Q: What does r2SCAN+rVV10 give for thortveitite (Sc2Si2O7) (C2/m)?
A: The volume is 11.4 Å³/atom.
When it is measured, the volume is 11.47 Å³/atom (diffraction).